Formula, Symmetry, Method, Compression modulus [GPa], lab value
Mn4FeGa3, P4/mmm, r2SCAN, 99, -
YHf₃N₄, P6₃/mmc, r2SCAN, 242, -
strontium indium oxide (SrIn₂O₄), Fd3̄m, r2SCAN, 129, -
LiTi7V7O24(SO4), P1, r2SCAN+U, 107, -
Y₆CdTcSi₈O₂₈, P1, r2SCAN, 116, -
Ca₃Ta₄O₁₂F₂, R3̄m, r2SCAN, 144, -
LiScHf₄Zr₁₅O₃₉, P1, r2SCAN, 192, -
Nb4CrSi3, I4/mcm, r2SCAN, 187, -
SrDy₃Si₄, Pmmn, r2SCAN+rVV10, 73, -
Ti6GaC5Sb, P21/m, r2SCAN, 187, -
NaCu3O4, Pm-3n, r2SCAN+U, 166, -
Li₂Sn₂Te₃, R3̄m, r2SCAN, 37, -
Ta₃Te₂, C2/m, r2SCAN+rVV10, 50, -
Sc3ZrC3, I4132, PBEsol, 127, -
Ti₂TcSi₂, P4/mbm, r2SCAN, 185, -
BaPd, P6₃/mmc, PBEsol, 44, -
CoNi2, R-3m, r2SCAN, 220, -
β-diarsenic tritelluride, -, r2SCAN+rVV10, 34, "bulk modulus = 37 GPa (295 K, synchrotron powder XRD in a diamond anvil cell)"
FeNb2O6, Pbcn, r2SCAN, 160, -
MgNiF₆, R3̄, r2SCAN+rVV10, 53, -
selenious anhydride (SeO₂), Pbcm, r2SCAN, 23, -
MgTiO₂, P6̄m2, r2SCAN, 204, -
1T-palladium diselenide, P3̄m1, r2SCAN+rVV10, 64, -
Sc2Nb3Si4, P21/c, r2SCAN, 156, -